First-principles data

According to r²SCAN+rVV10, NdK3As2S8 (space group C2/c, No. 15) has a bulk over shear modulus of 1.79, a longitudinal sound speed of 3.37 km/s, a transverse sound speed of 1.91 km/s, a mean sound speed of 2.12 km/s, a Debye temperature of 210 K and a minimum lattice thermal conductivity of 0.44 W/(m K).
At the r²SCAN+U level, Rb2BiCo3F12 (space group C2/m) shows a computed least direct gap of 0.88 eV and a computed band gap with spin-orbit coupling of 0.47 eV.
At the r²SCAN+rVV10 level, C4H12CuN2O4 (space group P21/c, No. 14) shows a net moment of 0.04 μB/atom.
According to DFT-r2SCAN, Mg3Li2H8 (space group Cmce, No. 64) has a nearest neighbours (Li–H) of 1.86 Å and a nearest neighbours (Mg–H) of 1.89 Å.
At the DFT-r2SCAN level, Au2GeBi (space group Pmmn) shows a colour CIELAB (L*) of 87, a colour CIELAB (a*) of -1, a colour CIELAB (b*) of 6 and a colour CIELAB (C*) of 6.
According to DFT-r2SCAN, Fe3MnW2 (space group P63/mmc, No. 194) has a field gradient Vzz (Fe) of 1.29 ×10²¹ V/m² and a field gradient's asymmetry (Fe) of 0.90.
At the DFT-r2SCAN level, RhCr (space group C2/m, No. 12) shows a largest spin moment within a sphere of 2.89 μB.
At the r²SCAN+rVV10 level, CdRb2Cs2P2 (space group R-3m, No. 166) shows an energy above hull of 10 meV/atom, a cohesive energy of 2.11 eV/atom and a density of 3.47 g/cm³.
At the DFT-r2SCAN level, Nb4C2BiS (space group P-6m2, No. 187) shows a permittivity at 633 nm (ε1) of -8.5 and a permittivity at 633 nm (ε2) of 21.
According to DFT-r2SCAN, InMg5Sc2 (space group Amm2, No. 38) has a field gradient Vzz (In) of 6.51 ×10²¹ V/m², a field gradient's asymmetry (In) of 0.45, a quadrupole coupling size (In) of 122 MHz and a highest NQR line (In) of 19.9 MHz.
According to r²SCAN+rVV10, Ra(OH)2·H2O (space group Pmc21) has a mean Bader basin volume (Ra) of 27.7 Å³, a mean Bader basin volume (O) of 17.3 Å³ and a mean Bader basin volume (H) of 2.1 Å³.
According to DFT-r2SCAN, CoCuSe6 (space group P-1, No. 2) has a nearest neighbours (Se–Se) of 2.33 Å, a nearest neighbours (Co–Se) of 2.36 Å and a nearest neighbours (Cu–Se) of 2.42 Å.
At the DFT-r2SCAN level, Mo3Hf (space group Immm, No. 71) shows a bulk modulus of 215 GPa.
At the r²SCAN+rVV10 level, C12H18NiO4 (space group P-1) shows a volume of 8.4 Å³/atom. Experiment gives it a volume of 9.21 Å³/atom (293 K, diffraction).
At the r²SCAN+rVV10 level, Bi5SnLa6 (space group C2/m, No. 12) shows a band centre from the Fermi level (filled shells, Sn 5p) of -0.69 eV, an electrons per atom (filled shells, Bi 6s) of 1.6, a band centre from the Fermi level (filled shells, Bi 6s) of -9.97 eV, an electrons per atom (filled shells, Bi 6p) of 3.7 and a band centre from the Fermi level (filled shells, Bi 6p) of -1.46 eV.
According to DFT-r2SCAN, Ga4IrRu2Sr (space group R-3m, No. 166) (remark: metallic, and in good metals electrons carry most of the heat) has a bulk over shear modulus of 1.92, a longitudinal sound speed of 4.50 km/s, a transverse sound speed of 2.49 km/s, a mean sound speed of 2.78 km/s, a Debye temperature of 317 K and a minimum lattice thermal conductivity of 0.77 W/(m K).
According to r²SCAN+U, Ti2Ce2SiO9 (space group C2/m, No. 12) has an electron density of states mass of 5.2 m_e, an effective density of conduction states at 300 K of 3e+20 per cm³, a distance to the next conduction band of its spin of 0.29 eV, a hole density of states mass of 27 m_e, an effective density of valence states at 300 K of 3.5e+21 per cm³ and a distance to the next valence band of its spin of 0.18 eV.
According to DFT-r2SCAN, Hf2FeCoRh2Al2 (space group P-4m2) has a states at the Fermi level per eV per atom of its element (Hf 5d) of 0.15, a states at the Fermi level per eV per atom of its element (Fe 3d) of 0.13, a states at the Fermi level per eV per atom of its element (Co 3d) of 0.17, a states at the Fermi level per eV per atom of its element (Rh 4d) of 0.15 and a states at the Fermi level per eV per atom of its element (Al 3p) of 0.12.
At the DFT-r2SCAN level, Zn5Sc4La (space group P4/mmm, No. 123) shows an interband ε2 (3 eV) of 10 and an interband ε2 (5 eV) of 7.3.
According to DFT-r2SCAN, NiC4N6 (space group P42/mnm) has an electrons per atom (filled shells, Ni 3d) of 8.2, a band centre from the valence band top (filled shells, Ni 3d) of -1.85 eV, an electrons per atom (filled shells, C 2p) of 2.1, a band centre from the valence band top (filled shells, C 2p) of -4.95 eV, an electrons per atom (filled shells, N 2p) of 3.8 and a band centre from the valence band top (filled shells, N 2p) of -4.25 eV.
According to r²SCAN+rVV10, Ba2SbSe3 (space group Immm, No. 71) has a wavelength (dip in reflectance) of 530 nm and a reflectance (dip in reflectance) of 18 %.
At the r²SCAN+rVV10 level, AuK3Te (space group Cmcm, No. 63) shows a volume of 38.7 Å³/atom.
According to DFT-r2SCAN, AgTeO4 (space group Pca21) has a distance to the next valence band of its spin of 0.02 eV.
According to r²SCAN+rVV10, MoTa4Se10 (space group Cm, No. 8) has a states at Fermi level with spin-orbit coupling of 0.24 per eV per atom.